First-principles data

FeNi in Cmmm; PET-OMat-S (machine-learned potential); volume 11.2 Å³/atom; vs experiment: FeNi (P4/mmm): volume = 11.49 Å³/atom (diffraction)
As2SSe2, freestanding sheet; DFT (PBEsol) (remark: doubtful); electron affinity 4.30 eV
Rh2S3 in R-3c, (0001) surface, 7.9 Å film; LAK; ionization energy 5.35 eV
Al4As2In3P5 in P1, Ge substituting for As (GeAs) (next to 1 Al and 3 In), 1 in 4; DFT (PBE); lattice constant a 4.016 Å; lattice constant b 7.056 Å; lattice constant c 12.33 Å; mean distance from the doped site to its 4 nearest neighbours 2.576 Å; change in volume per atom 0.053 %
w-BN in P63mc, Si substituting for N, under -0.75% of biaxial strain in the (0001) plane, 1 in 18; DFT (PBEsol); substitution energy 11.75 eV
SbScSe2Te in R3m; PBE+D3(BJ); volume 26.6 Å³/atom
CdIn2Se4 in P-42m, neutral Cd vacancy, 28-atom cell; r2SCAN meta-GGA; mean outward shift of the defect site's first shell of neighbours -0.523 Å; largest shift of a host atom 0.708 Å
zinc-blende SiGe in F-43m; PBEsol0; theoretical band gap 1.70 eV; vs experiment: Si0.5Ge0.5 (alloy, amorphous): optical gap = 1.45 eV (film, hydrogenated a-Si,Ge:H, about 50 at.% Ge, glow discharge, Tauc plot)
ReS4Sn, freestanding sheet; HSE06 hybrid DFT; theoretical band gap 0.00 eV
ZrNCl in R-3m, sheet, 1 layer; r2SCAN+D3(BJ); theoretical smallest direct gap 2.467 eV; vs experiment: bulk ZrNCl (R-3m): smallest direct gap = 3.4 eV (at an unstated temperature, by optical absorption)
ZnCd2S3 in Cmc21; Stillinger-Weber (force field); energy of mixing from ZnS and CdS in the P63mc structure 10.25 meV/atom
N5Sc4Y in C2/m, C substituting for N (CN) (next to 4 Sc and 2 Y), 6.67% C; r2SCAN meta-GGA; lattice constant a 10.76 Å; lattice constant b 3.248 Å; lattice constant c 7.985 Å; mean distance from the doped site to its 6 nearest neighbours 2.337 Å; change in volume per atom 0.770 %
SnGeSi5C5 in Cm; PET-OMat-S (machine-learned potential) (remark: doubtful: the cell and its end members may not have kept one structure); energy of mixing from Ge2Si5C5 and Sn2Si5C5 in the Cm structure -33.84 meV/atom
(110) L10 iron platinum surface, 7.6 Å film; DFT (PBEsol); mean distance to the nearest neighbour 2.610 Å; distance between the film's outermost nuclei 5.633 Å; shortest distance between two atoms 2.609 Å
C4NbTa3 in Cmmm, Cl substituting for C (ClC) (next to 1 Nb and 5 Ta), 1 in 16; PET-OMAD-S (machine-learned potential); substitution energy 2.31 eV
C2NbTa in R-3m, neutral vacancy on the Ta sublattice (VTa), 28-atom cell, from the pure elements; r2SCAN+SOC; defect formation energy 3.98 eV